DFT results

We ran r2SCAN meta-GGA on Ga$_2$In$_3$ (space group C2/c, no. 15) and found that its V/N is 23.8 Å³ per atom.
When PuBe$_2$RbCl$_8$ (space group R$\bar{3}$, no. 148) is calculated with r2SCAN+rVV10, the V/N is 24.8 Å³ per atom.
We ran r2SCAN+rVV10 on CsCmGeS$_4$ (space group P2$_1$2$_1$2$_1$, no. 19) and found that its V/N is 27.7 Å³ per atom.
When Ti3Zn (space group Pm-3n) is calculated with r2SCAN meta-GGA, the V/N is 16.0 Å³ per atom.
We ran r2SCAN meta-GGA on Y2ZrIn (space group P4/mmm) and found that its V/N is 26.8 Å³ per atom.
When CsLaSe$_2$O$_6$ (space group C2/c, no. 15) is calculated with r2SCAN meta-GGA, the V/N is 18.6 Å³ per atom.
When Pd$_4$Ca$_2$Ge$_3$As (space group P$\bar{4}$m2, no. 115) is calculated with r2SCAN meta-GGA, the V/N is 19.0 Å³ per atom.
We ran r2SCAN meta-GGA on V$_4$Am$_3$SrO$_{16}$ (space group P$\bar{4}$m2, no. 115) and found that its V/N is 14.2 Å³ per atom.
We ran r2SCAN+rVV10 on Cs2Na2NpS4 (space group C2/m) and found that its V/N is 28.4 Å³ per atom.
We ran r2SCAN+rVV10 on ScYSe$_3$ (space group R3, no. 146) and found that its V/N is 26.6 Å³ per atom.
When ScY$_4$Sb$_5$ (space group I4/m, no. 87) is calculated with r2SCAN+rVV10, the V/N is 28.7 Å³ per atom.
We ran r2SCAN meta-GGA on ZrO2 (space group P4/nbm) and found that its V/N is 11.2 Å³ per atom. In the lab, ZrO2 (P21/c) shows a volume of 11.72 Å³/atom (diffraction).